Calculated properties

compound & symmetry & system & experiment & theory & theoretical electronic band gap [eV] \\
\hline
cubic RuGe(110) slab & Pm-3m & d_slab = 8.5 Å & bulk RuGe (B20 cubic, P213): band gap = 0.15 eV (ceramic, electrical resistivity) & r2SCAN+rVV10 & 0.0 \\
monoclinic In4Ga2TeSe5 & Cm & - & - & r2SCAN+rVV10 & 0.7 \\
monoclinic CoPtNiAl3 & C2/m & - & - & GGA-PBE & 0.0 \\
orthorhombic Ti2MoCo2Si3 & Cmcm & - & - & r2SCAN meta-GGA & 0.0 \\